DFT results

According to HSE06, on the structure from r²SCAN+U, CaLaFeSbO6 (P21, No. 4) has an electronic permittivity of 4.02. According to r²SCAN, SnTe (Pnma, No. 62) has an electronic permittivity of 20.20. In the lab, SnTe (Fm-3m) shows an electronic permittivity of 45. At the r²SCAN0 level, ordered Sr0.5Ca0.5O (P4/mmm, No. 123) shows an electronic permittivity of 3.23, a lowest optical vibration at Γ of 163 cm⁻¹ and a highest vibration at Γ, with the longitudinal shift of 547 cm⁻¹. At the r²SCAN+U level, Cu4Mo5O17 (P-1, No. 2) shows an electronic permittivity of 6.66, a lowest optical vibration at Γ of 54 cm⁻¹, a highest vibration at Γ, with the longitudinal shift of 930 cm⁻¹, a lowest polar vibration of 63 cm⁻¹ and a static birefringence of 1.372. At the r²SCAN0 level, orthorhombic perovskite BaPbO3 shows an electronic permittivity of 5.06, a lowest optical vibration at Γ of 51 cm⁻¹ and a highest vibration at Γ, with the longitudinal shift of 695 cm⁻¹. According to r²SCAN, Rb2Cd(CO3)2 (R-3m, No. 166) has an electronic permittivity of 2.71, a lowest optical vibration at Γ of 66 cm⁻¹, a highest vibration at Γ, with the longitudinal shift of 1527 cm⁻¹ and a mean frequency of the polar vibrations of 145 cm⁻¹. According to HSE06, on the structure from r²SCAN+U, orthorhombic Cr2Mo3O12 has an electronic permittivity of 3.59. At the r²SCAN level, zircon (ZrSiO4) shows an electronic permittivity of 3.88, a lowest optical vibration at Γ of 138 cm⁻¹, a highest vibration at Γ, with the longitudinal shift of 1099 cm⁻¹ and a mean frequency of the polar vibrations of 313 cm⁻¹. In experiments on it, the electronic permittivity is 3.84 (zircon, above 10^12 Hz). At the r²SCAN level, SrZn2O3 (Cmc21) shows an electronic permittivity of 3.77, a lowest optical vibration at Γ of 81 cm⁻¹ and a highest vibration at Γ, with the longitudinal shift of 572 cm⁻¹. At the r²SCANh level, Ba3Hf2O7 (I4/mmm, No. 139) shows an electronic permittivity of 4.00, a lowest optical vibration at Γ of 65 cm⁻¹ and a highest vibration at Γ, with the longitudinal shift of 694 cm⁻¹. According to r²SCAN, Sn3WO6 (P1, No. 1) has an electronic permittivity of 7.13, a lowest optical vibration at Γ of 44 cm⁻¹, a highest vibration at Γ, with the longitudinal shift of 858 cm⁻¹ and a mean frequency of the polar vibrations of 104 cm⁻¹. At the r²SCANh level, SrCa3La2As2O12 (P1, No. 1) shows an electronic permittivity of 3.78, a lowest optical vibration at Γ of 95 cm⁻¹ and a highest vibration at Γ, with the longitudinal shift of 736 cm⁻¹.